DFT results

Be4W2H12C3O8F4 [Cmc21] by r2SCAN+rVV10 => volume 10 Å³ per atom
C3Hg2Sc4 [P-3m1, No. 164], spin polarization neglected by DFT (r2SCAN) => volume 17 Å³ per atom
half-Heusler CoGeV by DFT (r2SCAN) => volume 14 Å³ per atom
CsHf5Zr4N10 [R-3m] by DFT (r2SCAN) => volume 13 Å³ per atom
AgBa24F23N8 [Cm, No. 8] by r2SCANh => volume 23 Å³ per atom
alpha-O8P2Sr3 by hybrid DFT (HSE06) => volume 13 Å³ per atom [measured: volume = 12.76 Å³/atom (300 K, diffraction)]
SiTeCl2 [Cmcm] by hybrid DFT (HSE06) => volume 40 Å³ per atom
C2Ga2TaTi2 [R-3m, No. 166] by DFT (r2SCAN) => volume 14 Å³ per atom